- Ga5AlPBi5 in P3m1: DFT (r2SCAN) volume per atom 30.0 A^3/atom
- tetragonal MgCuNi2C (magnesium copper nickel carbide) in P4/mmm: DFT (PBEsol) volume per atom 11.1 A^3/atom
- rhombohedral GaAlO2 (gallium aluminum oxide) in R-3m, [1-100] axis strained uniaxially by +1.2%: DFT (r2SCAN) c lattice constant 18.17 Å, density 5.146 g/cm^3, average nearest-neighbour interatomic distance 1.931 Å, minimum first-shell distance around Al 1.891 Å, distance from aluminum to the furthest atom in its first coordination sphere 1.906 Å, ⟨ε⊥⟩ -0.174 %
- Pd10MgZn in C2/m: DFT (r2SCAN) density 10.75 g/cm^3, average nearest-neighbour interatomic distance 2.735 Å, unit-cell parameter a 9.123 Å, length of lattice vector b 8.293 Å, c lattice constant 4.783 Å, cell angle beta (conventional cell) 99.76 deg
- rhombohedral Sn5SSe3Te in R3m: DFT-LDA formation energy from the elements -0.37 eV atom⁻¹
- orthorhombic Cs2TiSe3 (cesium titanium selenide) in Cmcm: hybrid DFT (HSE06) density 4.286 g/cm^3, average nearest-neighbour interatomic distance 2.835 Å, unit-cell parameter a 13.13 Å, length of lattice vector b 9.461 Å, c lattice constant 6.871 Å, mean bond length between the Ti site and its 5 nearest neighbours 2.490 Å
- Sc3AlN4 in Pm-3m, at 2 GPa: LC-ωPBE calculated E_gap 6.31 eV
- Pt2SSe in P-4m2, -3% uniaxial strain along [110]: r2SCANh calculated E_gap 1.21 eV
- tetragonal Sr5SSe4 in I4/mmm, external pressure of 3 GPa: DFT (PBEsol) static dielectric constant κ 10.8
- monoclinic intermetallic Ca2La4CoNi3 in Cm: DFT (r2SCAN) near-Fermi-level density of states (DOS, window half-width ≈ 0.2 eV) 0.801 states/eV per atom
- trigonal Al3InP3Sb in P3m1: DFT-LDA (remark: doubtful: the gap is so narrow that the bands may be inverted) CBM effective mass 0.17 m_0
- orthorhombic intermetallic Ti3MoIr2 in Cmmm: mBEEF near-Fermi-level density of states (DOS, window half-width ≈ 0.2 eV) 0.406 states/eV per atom
- trigonal intermetallic Ta2Fe in P-3m1, external pressure of 2.5 GPa: SevenNet-l3i5 (machine-learned potential) volume per atom 15.2 A^3/atom
- trigonal Ga3SbN3As in P3m1: DFT (PBEsol) formation energy from the elements -0.10 eV atom⁻¹
- orthorhombic K2Pd3Se4 (potassium palladium selenide) in Fmmm: SevenNet-l3i5 (machine-learned potential) volume per atom 27.5 A^3/atom
- cubic Zn4Te3Se in P-43m: PET-MAD-S 1.6 (machine-learned potential) G_Hill 24.94 GPa, VRH Young's modulus 64.04 GPa, max. Γ phonon freq. (computed cell) 189.1 cm⁻¹, mixing enthalpy with respect to F-43m ZnTe and F-43m ZnSe 15.32 meV per atom, VRH Poisson's ratio 0.284, speed of sound (longitudinal, polycrystalline) 3.856 km/s
- rhombohedral Bi3AsS6 in R3m: HSE06+D3(BJ) calculated direct gap Eg,dir 0.903 eV
- full-Heusler FeCo2Si, (001) biaxial strain, ε = +1.5%: DFT (PBEsol) magnetic moment 1.31 Bohr magnetons per atom [expt.: unstrained FeCo2Si (Fm-3m): saturation moment per atom = 1.482 μB (powder, 4.2 K, SQUID magnetometry)]
- trigonal Sn2Ge9Pb in P3m1: SevenNet-0 (machine-learned potential) volume per atom 27.5 A^3/atom
- orthorhombic HgSiSe in Pmn2_1: DFT (r2SCAN) volume per atom 25.5 A^3/atom
- Nb4SiC2Sb in P-6m2: SevenNet-l3i5 (machine-learned potential) bulk modulus B 167 GPa
- orthorhombic V4C3 (vanadium carbide) in Cmmm: DFT (PBEsol) resistivity ρ at 300 K 24.8 micro-ohm cm
- tetragonal Sc2TiGaO (scandium titanium gallium oxide) in P4/mmm: DFT (PBEsol) volume per atom 15.1 A^3/atom
- SnGe2SiS8 in P-4: LMBJ CBM effective mass 0.81 m_0